ZrIrBi (F-43m)
functional: r2SCAN+rVV10
V/N: 22.1 Å³/atom

CaMn3V4O12 (Im-3)
functional: r²SCAN
V/N: 10.0 Å³/atom

Zr₅Ir₃H (P6₃/mcm)
functional: r²SCAN
V/N: 17.3 Å³/atom

ZnBe₃Te₄ (P-43m)
functional: r2SCAN+rVV10
V/N: 23.8 Å³/atom

Hg₂Cd₂ZnSe₅ (I-4m2)
functional: r2SCAN+rVV10
V/N: 27.3 Å³/atom

CuAl₂AsSe₂ (I-4m2)
functional: r2SCAN+rVV10
V/N: 21.8 Å³/atom

LiFeAlH₆ (P6₃)
functional: GGA-PBEsol
V/N: 7.2 Å³/atom

W3MoS8 (P-6m2)
functional: r2SCAN+rVV10
V/N: 18.1 Å³/atom

6H-BaTcO₃
functional: r²SCAN
V/N: 13.6 Å³/atom

Ni3InSn2 (P6/mmm)
functional: r²SCAN
V/N: 17.0 Å³/atom

Ca₆N₃ClF₂ (P-3m1)
functional: r²SCAN
V/N: 16.4 Å³/atom

RbIn₄ (I4/mmm)
functional: r²SCAN
V/N: 31.1 Å³/atom

Na4B2O5 (C2/c)
functional: r²SCAN
V/N: 11.2 Å³/atom
measured: volume = 11.42 Å³/atom (diffraction)

Bi₂S₆O₂₁ (P-1)
functional: r2SCAN+rVV10
V/N: 13.0 Å³/atom

HgCdO2 (C2/m)
functional: r2SCAN+rVV10
V/N: 15.0 Å³/atom
measured: volume = 15.04 Å³/atom (diffraction)

Rh2O3(II)-type In₂O₃
functional: r2SCAN+rVV10
V/N: 12.2 Å³/atom
measured: In2O3 (R-3c): volume = 12.61 Å³/atom (diffraction)

antifluorite Na2Se (Fm-3m)
functional: r2SCAN+rVV10
V/N: 25.6 Å³/atom
measured: volume = 26.31 Å³/atom (diffraction)

Co₈Ge (I4/mmm)
functional: r²SCAN
V/N: 11.2 Å³/atom

Mo₃Ir (Pm-3n)
functional: LDA
V/N: 14.8 Å³/atom

Cu₃BS₄ (I-42m)
functional: r²SCAN
V/N: 15.7 Å³/atom

AgPF₆ (Fm-3m)
functional: r²SCAN
V/N: 16.9 Å³/atom

Th3Si2 (P4/mbm)
functional: r²SCAN
V/N: 25.7 Å³/atom
measured: volume = 25.50 Å³/atom (diffraction)

Mn2Sn3O8 (P63mc)
functional: r²SCAN
V/N: 12.7 Å³/atom

RhCu8 (I4/mmm)
functional: r²SCAN
V/N: 11.8 Å³/atom

NaMn₃Se₆ (P-3m1)
functional: r2SCAN+rVV10
V/N: 20.7 Å³/atom

Ge₃SbTe₆ (P2₁/m)
functional: r2SCAN+D4
V/N: 30.6 Å³/atom

yavapaiite-type BaHf(PO₄)₂
functional: r2SCAN0
V/N: 14.8 Å³/atom

HfHg (P4/nmm)
functional: r2SCAN+rVV10
V/N: 21.0 Å³/atom

Sc6Se5 (C2/m)
functional: r²SCAN
V/N: 21.3 Å³/atom

Dy₃NiGaSe₇ (P6₃)
functional: r²SCAN
V/N: 23.2 Å³/atom

Tl₂MoF₆ (P-3m1)
functional: r2SCAN+U
V/N: 16.7 Å³/atom

Ti₃Zn₂N (P4₁32)
functional: r²SCAN
V/N: 13.2 Å³/atom